Simulation summary

| Formula | Symmetry | Case | Theory | Result | experiment |
|---|---|---|---|---|---|
| AsTaBr8 | P2/m | - | PBE+D3(BJ) | lowest optical phonon frequency at Γ (imaginary shown as negative) -57.98 cm-1 | - |
| HgMgS$_{2}$ | No. 156 | [0001] axis strained uniaxially by +1% | SevenNet-l3i5 (machine-learned potential) | volume per atom 25.2 Å³/atom | - |
| Sn$_{4}$ZnSe$_{5}$ | No. 139 | at a pressure of 1.5 GPa | DFT (PBEsol) | volume per atom 24.4 Å³/atom | - |
| gallium telluride (GaTe) | - | 2D sheet, -0.5% in-plane biaxial strain | DFT-LDA | VBM depth below vacuum 5.08 eV | - |
| YSn$_{3}$ | No. 225 | - | RPBE | electronic density of states near the Fermi level (within about 0.2 eV) 0.704 states/eV per atom; average electron speed at the Fermi level 6.155 10⁵ m/s | - |
| 4H-silicon carbide | - | initial space group P63mc | Tersoff (force field) | volume per atom 9.8 Å³/atom | SiC (R3m): volume 10.33 Å³/atom (diffraction) |
| SnGe | Imm2 | - | DFT (r2SCAN) | electronic density of states near the Fermi level (within about 0.2 eV) 0.057 states/eV per atom | - |
| InGaAlAs$_{3}$ | No. 156 | - | PBE0 | theoretical energy gap 1.31 eV | - |
| B2 CoFe | No. 221 | - | DFT-LDA | electronic density of states near the Fermi level (within about 0.2 eV) 0.934 states/eV per atom; average electron speed at the Fermi level 3.399 10⁵ m/s; degree of spin polarisation around E$_{F}$ -68.36 %; maximum local spin moment 2.560 μ_B | ordered moment 2.9 μB (for Fe, ordered alloy, neutron diffraction and magnetometer) |
| In$_{4}$AlN$_{5}$ | No. 12 | -1% isotropic strain within the (001) plane | DFT (PBEsol) | maximum distance from Al to its first-shell neighbors 2.159 Å; strain component in the direction normal to (001) 0.789 % | - |
| LaSc2LuO6 | R3 | on the lattice of LaSc2BiO6 | DFT (PBEsol) | avg. NN distance r$_{NN}$ 2.133 Å; average distance from the Lu site to its 6 nearest neighbors 2.272 Å | - |
| W$_{6}$Co$_{2}$Ni$_{4}$B | No. 227 | - | DFT (PBE) | maximum local spin moment 0.480 μ_B | - |
| ZrMoCN | No. 160 | - | DFT (PBEsol) | electronic density of states near the Fermi level (within about 0.2 eV) 0.387 states/eV per atom; average electron speed at the Fermi level 4.838 10⁵ m/s | - |
| CsKTeCl$_{6}$ | No. 216 | - | DFT (PBE) | lattice parameter a 10.56 Å; mass per unit volume 2.888 g/cm³; avg. NN distance r$_{NN}$ 2.822 Å; minimum distance from Cs to its nearest neighbors 3.735 Å; maximum distance from Cs to its first-shell neighbors 3.735 Å | - |
| Sc$_{3}$In$_{2}$N$_{5}$ | No. 139 | - | SevenNet-0 (machine-learned potential) | volume per atom 12.1 Å³/atom | - |
| Zn$_{2}$SnSiO$_{6}$ | No. 146 | - | DFT (PBEsol) | reciprocal of the direction-averaged inverse hole effective mass 2.732 m_e | - |